First-principles data

Compound & Symmetry & Method & Remark & Result & experiment \\
\hline
manganese indium gallium oxide MnIn2GaO6 & No. 187 & DFT (r2SCAN) & - & maximum on-site magnetic moment 3.07 μ_B; absolute spin polarisation at the Fermi level 0.0 %; min(E_non-FM) − E_FM -72.9 meV per magnetic atom & - \\
CuFeSe2 & P-42m & DFT-PBE & - & calculated direct gap E_g^dir 0.54 eV & - \\
MgMnReTcO6 & No. 1 & r2SCAN+U & - & density ρ 7.01 g/cm^3; formation energy ΔE_cp relative to the most competing phases 45 meV/atom & - \\
NaAs3O4Cl2 & No. 1 & r2SCANh & - & magnetic moment 0.00 Bohr magnetons per atom & - \\
potassium molybdenum fluoride KMoF4 & No. 71 & DFT (r2SCAN) & - & maximum on-site magnetic moment 1.11 μ_B; saturation magnetization 0.00 T; min(E_non-FM) − E_FM -164 meV per magnetic atom & - \\
LaCoSb2 & P4/nmm & DFT (r2SCAN) & - & volume 24.7 Å³ per atom & - \\
LiCaC2N & No. 12 & DFT (r2SCAN) & - & calculated VBM–CBM gap 2.43 eV & - \\
Hf5Al3 & P63/mcm & DFT (r2SCAN) & - & magnetic moment 0.07 Bohr magnetons per atom & - \\
silver tungsten fluoride Ag3W3F22 & No. 83 & r2SCAN+U & - & ΔH_f -2.34 eV/atom & - \\
zinc-blende FeAs & F-43m & DFT (r2SCAN) & - & volume 21.1 Å³ per atom & FeAs (Pnma): volume = 13.82 Å³/atom (diffraction) \\
KAsF6 & P-31c & hybrid DFT (HSE06) & - & ΔH_f -2.55 eV/atom & - \\
NaSi2BO6 & C2 & DFT (r2SCAN) & without LO-TO splitting & top zone-centre optical mode 1184 cm-1 & - \\
nickel scandium ruthenium oxide Ni2ScRuO6 & No. 146 & r2SCAN+U & - & volume 10.5 Å³ per atom & - \\
tantalum osmium silicide Ta3Os2Si3 & No. 63 & DFT (r2SCAN) & - & calculated VBM–CBM gap 0.00 eV & - \\
tantalum cobalt silicide Ta4Co4Si7 & No. 139 & DFT (r2SCAN) & - & ΔH_f -0.58 eV/atom & - \\
BaZnPF & No. 129 & PBEsol, at 300 K with vibrations & - & atomic volume at room temperature with phonon contributions (PBEsol) 19.95 Å³ per atom & volume = 20.42 Å³/atom (293 K, diffraction) \\